Calculated properties

compound; space group; system; theory; remark; result; measured
monoclinic AuNaI3; C2/m, monoclinic; -; HSE06 hybrid DFT; -; computed energy band gap 1.27 eV; -
V5S8; C2/m; -; r2SCAN meta-GGA; -; "electronic DOS in a window of about ±0.4 eV centered on the Fermi energy 0.498 states/eV per atom; spin polarization around the Fermi energy 17.53 %; maximum local spin moment 1.698 μ_B"; ordered moment 1.5 μB (for V, neutron diffraction)
L12 Ni3Pt(111); -; 8.3-Å-thick slab; HSEsol; -; computed energy band gap 0.00 eV; -
monoclinic Sn3AsTe2(001); C2/m, monoclinic; 13.1-Å-thick slab; r2SCAN+rVV10; -; electronic DOS in a window of about ±0.2 eV centered on the Fermi energy 0.386 states/eV per atom; -
tetragonal Zn2Y2Ca(100); P4/mbm, tetragonal; 12.3-Å-thick slab; r2SCAN meta-GGA; -; surface energy σ 1.01 J m⁻²; -
orthorhombic Hg2MgSSe2(010); Cmc2_1, orthorhombic; 10.9-Å-thick slab; HSE12; doubtful: it includes the strain energy of another functional's geometry; surface energy σ 0.27 J m⁻²; -
MgI2; P3m1; -; HSEsol; -; CBM effective mass 0.51 m_0; -
hexagonal Zn2Cu3Mg; P6_3/mmc, hexagonal; -; DFT (PBEsol); -; electronic DOS in a window of about ±0.4 eV centered on the Fermi energy 0.247 states/eV per atom; -